Calculated properties

compound  symmetry  system  method  remark  result  lab value
Al  R-3c  -  DFT (PBE)  -  V/N 17 Å³ per atom  Al (Fm-3m): volume 16.41 Å³/atom (diffraction)
Fe  Fm-3m  -  AM05  doubtful  DOS within ~0.2 eV of E_F 1.606 states/eV per atom; mean Fermi velocity ⟨v_F⟩ 3.760 10⁵ m/s  -
Ge2SeSO6  Pm  -  SevenNet-l3i5 (machine-learned potential)  doubtful: it relaxed to a cell whose proportions differ from the given one's by over 8%  ΔH_f -1.0 eV per atom  -
PbIn2ZrO6  R32  at 4.5 GPa  PET-OMat-S (machine-learned potential)  -  V/N 14 Å³ per atom  -
SnGe2SiO8  C2/m  uniaxial strain ε = +0.5% along [001]  PBE+D3(BJ)  -  calculated band gap 1.7 eV  -
InGaSSe  -  sheet  DFT-LDA  -  valence band maximum below the vacuum level 5.9 eV  -
CoAl  R-3m  -  LDA (VWN)  -  net magnetic moment μ 0.2 μB/atom  -
In3Cu5O4  Pm  at 4 GPa  DFT (PBE)  -  DOS within ~0.4 eV of E_F 0.165 states/eV per atom  -
WC-type NbN  -  -  DFT (PBE)  -  DOS within ~0.2 eV of E_F 0.114 states/eV per atom; G_VRH 208.5 GPa; Young's modulus E in the Hill approximation 511.3 GPa; elastic constant C11 559.2 GPa; elastic constant C12 205.3 GPa; elastic constant C13 131.6 GPa  NbN (hexagonal epsilon, P63/mmc): shear modulus 201 GPa (ceramic, 300 K, ultrasonic measurements); NbN (hexagonal): Young's modulus 480 GPa
Sb2SeTe2  R3m  biaxially strained by +1.6% in the (0001) plane  PBE+D3(BJ)  -  strain energy 3.429 meV per atom; average in-plane stress (tensile positive) 1.155 GPa  -
Mn2PtNi5  P4/mmm  -  DFT (PBEsol)  -  V/N 11 Å³ per atom  -
TaPtSe4  P2/m  -  LDA (VWN)  -  DOS within ~0.2 eV of E_F 0.546 states/eV per atom  -
Ga4As3Bi  Pmm2  -  LAK  doubtful: it includes the strain energy of another functional's geometry  ΔH_f -0.3 eV per atom  -
LaAlTa2O8  C2  biaxially strained by +2% in the (100) plane  HSE06 hybrid DFT  -  calculated band gap 4.9 eV  -
K2ZrWO6  P4/mmm  biaxially strained by -0.8% in the (100) plane  DFT (PBEsol)  -  V/N 13 Å³ per atom  -
Ba2BiSbO6  Fm-3m  uniaxial strain ε = -1% along [111]  SevenNet-0 (machine-learned potential)  -  strain energy 0.629 meV per atom; longitudinal stress in uniaxial tension (+) or compression (−) -1.243 GPa  -